Within MACE-MPA-0 (machine-learned potential), hafnium oxide [P42/nmc] (under uniaxial strain of +4.5% in the [001] direction) is found to have a volume of 11.7 Å³ per atom. When unstrained HfO2 (P21/c) is measured, the volume is 11.53 Å³/atom (diffraction).
Within r2SCAN, CrB-type scandium monosilicide is found to have a lattice constant a of 3.995 Å, a lattice constant b of 9.892 Å, a lattice constant c of 3.661 Å, a density of 3.354 g/cm³ and a mean distance to the nearest neighbour of 2.600 Å. As measured, ScSi (Cmcm) has a = 3.988, b = 9.882, c = 3.659 Å (powder, experimental cell quoted from ICSD 42946, on the paper's own axes) and a density of 3.363 g/cm³ (X-ray).